Calculated properties

When AuCu7 (Fm-3m) is calculated with GFN1-xTB (tight binding), the speed of sound (longitudinal, polycrystalline) is 3.439 km s⁻¹, the polycrystalline transverse sound velocity is 1.482 km s⁻¹ and the Debye temperature ΘD from the average sound velocity is 204.4 K.
We ran MACE-MPA-0 (machine-learned potential) on V3NiN (Pm-3m) and found that its speed of sound (longitudinal, polycrystalline) is 7.414 km s⁻¹, its polycrystalline transverse sound velocity is 3.784 km s⁻¹ and its Debye temperature ΘD from the average sound velocity is 557.5 K.
We ran MACE-MPA-0 (machine-learned potential) on MoMnFeGa (P-43m) and found that its speed of sound (longitudinal, polycrystalline) is 6.034 km s⁻¹, its polycrystalline transverse sound velocity is 3.102 km s⁻¹ and its Debye temperature ΘD from the average sound velocity is 439.1 K.
We ran r²SCAN on CaCoNiSn2 (I-4m2) and found that its speed of sound (longitudinal, polycrystalline) is 4.092 km s⁻¹, its polycrystalline transverse sound velocity is 1.965 km s⁻¹ and its Debye temperature ΘD from the average sound velocity is 240.6 K.
When Ba4Pd (Pm-3m) (at the lattice parameters of Ba4Ni) is calculated with MACE-MPA-0 (machine-learned potential), the speed of sound (longitudinal, polycrystalline) is 2.548 km s⁻¹, the polycrystalline transverse sound velocity is 1.309 km s⁻¹ and the Debye temperature ΘD from the average sound velocity is 117.3 K.
When Pt (Fm-3m) is calculated with EAM (force field), the speed of sound (longitudinal, polycrystalline) is 4.111 km s⁻¹, the polycrystalline transverse sound velocity is 1.700 km s⁻¹ and the Debye temperature ΘD from the average sound velocity is 231.9 K. Experiment gives it a longitudinal speed of sound of 4.08 km/s (polycrystal), a transverse speed of sound of 1730 m/s (293 K) and a Debye temperature of 240 K (compiled low-temperature limit).
When Se (Pm-3m) (under 1.5 GPa pressure) is calculated with PET-OMat-S (machine-learned potential), the speed of sound (longitudinal, polycrystalline) is 3.348 km s⁻¹, the polycrystalline transverse sound velocity is 0.728 km s⁻¹ and the Debye temperature ΘD from the average sound velocity is 88.13 K. In experiments on Se (P3121) at ambient pressure, the Debye temperature is 151.7 K (0 to 4.5 K, calorimetric). In experiments on Se (amorphous) at ambient pressure, the longitudinal speed of sound is 1.84 km/s (ultrasonic) and the transverse speed of sound is 0.96 km/s (290 K).
We ran PET-OMAD-S (machine-learned potential) on TaP (Fm-3m) and found that its speed of sound (longitudinal, polycrystalline) is 5.016 km s⁻¹, its polycrystalline transverse sound velocity is 2.395 km s⁻¹ and its Debye temperature ΘD from the average sound velocity is 319.6 K.
We ran MACE-MPA-0 (machine-learned potential) on fcc Cu and found that its speed of sound (longitudinal, polycrystalline) is 4.681 km s⁻¹, its polycrystalline transverse sound velocity is 2.286 km s⁻¹ and its Debye temperature ΘD from the average sound velocity is 333.5 K. In the lab, it shows a longitudinal speed of sound of 5.01 km/s (approximate), a transverse speed of sound of 2260 m/s (mean value) and a Debye temperature of 310 K (fcc, X-ray diffraction).
We ran SevenNet-0 (machine-learned potential) on L21 TiFe2Ga (remark: doubtful: the cell is unstable against strain in DFT) and found that its speed of sound (longitudinal, polycrystalline) is 5.465 km s⁻¹, its polycrystalline transverse sound velocity is 2.397 km s⁻¹ and its Debye temperature ΘD from the average sound velocity is 348.6 K.
We ran PET-OMat-S (machine-learned potential) on NbMo4Co (F-43m) (at the lattice parameters of NbFe4Co) and found that its speed of sound (longitudinal, polycrystalline) is 7.862 km s⁻¹, its polycrystalline transverse sound velocity is 3.155 km s⁻¹ and its Debye temperature ΘD from the average sound velocity is 461.1 K.
When Cd4Te3S (Pm-3m) is calculated with PET-OMat-S (machine-learned potential), the speed of sound (longitudinal, polycrystalline) is 3.474 km s⁻¹, the polycrystalline transverse sound velocity is 1.867 km s⁻¹ and the Debye temperature ΘD from the average sound velocity is 206.8 K.
When TiPdPb (F-43m) is calculated with MACE-MPA-0 (machine-learned potential), the speed of sound (longitudinal, polycrystalline) is 3.551 km s⁻¹, the polycrystalline transverse sound velocity is 1.627 km s⁻¹ and the Debye temperature ΘD from the average sound velocity is 197.6 K.
We ran GGA-PBEsol on Rb3TcH6 (Fm-3m) and found that its speed of sound (longitudinal, polycrystalline) is 3.460 km s⁻¹, its polycrystalline transverse sound velocity is 1.995 km s⁻¹ and its Debye temperature ΘD from the average sound velocity is 256.2 K.
When antifluorite Li2S is calculated with PET-OMat-S (machine-learned potential), the speed of sound (longitudinal, polycrystalline) is 7.143 km s⁻¹, the polycrystalline transverse sound velocity is 4.452 km s⁻¹ and the Debye temperature ΘD from the average sound velocity is 587.0 K.
When BaPbSc4O8 (F-43m) is calculated with SevenNet-0 (machine-learned potential), the speed of sound (longitudinal, polycrystalline) is 5.322 km s⁻¹, the polycrystalline transverse sound velocity is 2.050 km s⁻¹ and the Debye temperature ΘD from the average sound velocity is 279.8 K.